Calculated properties

[rigid-ion Morse (force field)] Ca₂Ti₂SnO₈ (C2/m), +1.5% [001] uniaxial strain: volume = 13 Å³/atom
[HSE] Nb₃Co₂Cu (P4/mmm): volume = 14 Å³/atom
[GGA-PBEsol] lithium cyanide (Pnma): volume = 17 Å³/atom; vs measured: volume 17.69 Å³/atom (diffraction)
[r²SCAN] Ti₆Bi₂O (C2/m): volume = 17 Å³/atom
[HSE] MnFe₅Ga₄ (P4/mmm) (remark: doubtful: the cell isn't fully relaxed): volume = 14 Å³/atom
[MACE-MPA-0 (machine-learned potential)] Y₂InGa₂Sb₅ (I4mm): volume = 28 Å³/atom
[PET-OMat-S (machine-learned potential)] PuPd (Pnma): volume = 23 Å³/atom; vs measured: volume 23.62 Å³/atom (diffraction)
[HSE] Nb₃Ru₅Ni₄ (Pmmm): volume = 13 Å³/atom